Simulation summary

Within DFT-PBEsol, calcite-type MgCO$_{3}$ is found to have a calculated smallest direct gap of 5.579 eV.
zincblende AlP in F$\bar{4}$3m, cubic (-1% biaxial strain in the (001) plane) was studied in B3LYP, where its calculated smallest direct gap equals 4.858 eV. When unstrained AlP (F-43m) is measured, the smallest direct gap is 3.6 eV (298 K, at zone centre).
Within GW (G₀W₀@PBE), CaZn2As2 in P-3m1 (at 6 GPa) is found to have a calculated smallest direct gap of 1.290 eV.
wurtzite CdTe in P6$_{3}$mc, hexagonal (at 1.5 GPa) was studied in HSE06@PBE, where its calculated smallest direct gap equals 1.495 eV. In experiments on CdTe (P63mc), the band gap is 1.47 eV (film, UV-Vis absorption).
Within HSE06@PBE, hexagonal diamond Si in P6$_{3}$/mmc, hexagonal (+3% biaxial strain in the (0001) plane, other dimensions held) is found to have a calculated smallest direct gap of 1.179 eV. Measurements on unstrained Si (Fd-3m) find a smallest direct gap of 3.5 eV (298 K, at zone centre).
GaAl2NP2 in P3m1 was studied in PBE0, where its calculated smallest direct gap equals 1.600 eV.
hexagonal La$_{2}$O$_{3}$ (+1% uniaxial strain along [11-20]) was studied in GW (G₀W₀@PBE), where its calculated smallest direct gap equals 5.487 eV. In the lab, La2O3 (C-form, Ia-3) shows an optical gap of 5.6 eV (film, onset of strong absorption, UV absorption edge).
Within PBE0@PBE, antifluorite K$_{2}$Se in Fm$\bar{3}$m, cubic is found to have a calculated smallest direct gap of 3.909 eV.
CaMg$_{2}$P$_{2}$ in P$\bar{3}$m1, trigonal was studied in GW (G₀W₀@PBEsol), where its calculated smallest direct gap equals 3.248 eV.
CdGeN$_{2}$ in R$\bar{3}$m, rhombohedral was studied in HSE06@PBE, where its calculated smallest direct gap equals 1.935 eV.
Within r2SCANh, rock-salt SrS in Fm-3m is found to have a calculated smallest direct gap of 3.948 eV. Experimentally, SrS (Fm-3m) has a smallest direct gap of 4.83 eV (NaCl structure, 2 K, at X).
Within GW (G₀W₀@PBE), tetragonal KHF$_{2}$ (at 8 GPa) is found to have a calculated smallest direct gap of 11.99 eV.
InBNP in R3m, rhombohedral was studied in SCAN, where its calculated smallest direct gap equals 0.301 eV.
Within HSE06@PBE, Tl$_{2}$SiF$_{6}$ in Fm$\bar{3}$m, cubic (on the lattice of K2SiF6) is found to have a calculated smallest direct gap of 5.726 eV.
Al$_{3}$PAsSb in Imm2, orthorhombic was studied in TPSS, where its calculated smallest direct gap equals 1.306 eV.
Within GW (G₀W₀@PBE), tetragonal PbTiO$_{3}$ (+2.4% biaxial strain in the (001) plane, other dimensions held) is found to have a calculated smallest direct gap of 3.958 eV.
Within GW (G₀W₀@PBE), CaCdC2O6 in R-3 is found to have a calculated smallest direct gap of 6.916 eV.
Within DFT-HSE06, ScCuS$_{2}$ in P3m1, trigonal is found to have a calculated smallest direct gap of 2.676 eV. Measurements on it find a smallest direct gap of 2.3 eV (optical absorption).
Within DFT-HSE06, AlSb in F-43m is found to have a calculated smallest direct gap of 2.361 eV. As measured, it has a smallest direct gap of 2.3 eV (300 K).
NaNCO in R3m, rhombohedral (-2% biaxial strain in the (11-20) plane) was studied in LAK, where its calculated smallest direct gap equals 4.893 eV.
Within PW91+SOC, Al3P2Sb in I-4m2 (on the lattice of Ga3P2Sb) is found to have a calculated smallest direct gap of 1.023 eV.
Within AM05, wurtzite CdSe in P63mc is found to have a calculated smallest direct gap of 0.579 eV. As measured, CdSe (P63mc) has a band gap of 1.73 eV (bulk).
tetragonal BaO$_{2}$ (at 10 GPa) was studied in PBE+D3(BJ), where its calculated smallest direct gap equals 2.143 eV.
CsCl-type KBr was studied in GW (G₀W₀@PBE), where its calculated smallest direct gap equals 6.716 eV. In experiments on KBr (rock salt, Fm-3m), the band gap is 7.4 eV (mostly low-temperature values).
B$_{2}$PSb in P$\bar{4}$m2, tetragonal (at 4 GPa) was studied in DFT (LDA), where its calculated smallest direct gap equals 0.734 eV.
Within DFT-PBEsol, cubic VFeSb (at 2 GPa) is found to have a calculated smallest direct gap of 0.996 eV.
Within DFT-PBEsol, ordered Ge$_{0.5}$Si$_{0.5}$C in P$\bar{4}$m2, tetragonal is found to have a calculated smallest direct gap of 1.754 eV.
Within DFT-r2SCAN, PbHCl in P4/nmm, tetragonal is found to have a calculated smallest direct gap of 2.685 eV.
BeZn$_{2}$S$_{2}$Se in P3m1, trigonal (-1.5% biaxial strain in the (0001) plane) was studied in HSE06@PBE, where its calculated smallest direct gap equals 3.075 eV.
Within DFT-r2SCAN, wurtzite CdO (remark: doubtful: the gap is so narrow that the bands may be crossed or inverted) is found to have a calculated smallest direct gap of 0.131 eV. Measurements on CdO (phase not stated) find a smallest direct gap of 2.28 eV (100 K, thermoreflectance).
rutile ZnF$_{2}$ in P4$_{2}$/mnm, tetragonal (at 16 GPa) was studied in DFT-PBE, where its calculated smallest direct gap equals 3.578 eV. Experimentally, ZnF2 (P42/mnm) at ambient pressure has a band gap of 7.0 eV.
InGaAlP$_{3}$ in P3m1, trigonal (+2.4% uniaxial strain along [0001], other dimensions held) was studied in DFT-PBE, where its calculated smallest direct gap equals 1.013 eV.